PET-MAD-S 1.6 (machine-learned potential) predicts that InYPo2 (space group R-3m) has a volume per atom of 37 Å^3/atom. BEEF-vdW predicts that HgKN₃O₆ (space group R3) has a volume per atom of 16 Å^3/atom. DFT (LDA) gives 1T-PdSe₂ (+1% axial strain in the [11̄00] direction) a volume per atom of 19 Å^3/atom. When unstrained PdSe2 (Pbca) is measured, the volume is 21.20 Å³/atom (diffraction). DFT (LDA) predicts that BiTe (space group Fm-3m) has a volume per atom of 32 Å^3/atom. Measurements on it find a volume of 33.85 Å³/atom (diffraction). DFT-PBEsol gives Al₆Ru₂Mo (space group Fmmm) a volume per atom of 14 Å^3/atom. DFT-PBEsol predicts that VCoGe (space group I4mm) has a volume per atom of 12 Å^3/atom. DFT-PBEsol predicts that VCuO₃ (space group Im3̄) has a volume per atom of 9 Å^3/atom. r2SCAN+rVV10 gives TaMoSSe3 (space group P3m1) a volume per atom of 21 Å^3/atom. vdW-DF-C09 gives PtTi₂Se₆ (space group C2/m) (at p = 4.5 GPa) a volume per atom of 20 Å^3/atom. DFT-PBEsol predicts that K2CdGeSe3S (space group P2) has a volume per atom of 26 Å^3/atom. MACE-MPA-0 (machine-learned potential) predicts that GaSc₃O (space group C2/c) has a volume per atom of 18 Å^3/atom. DFT-r2SCAN gives Zn₂HgBeTe₄ (space group R3m) a volume per atom of 29 Å^3/atom.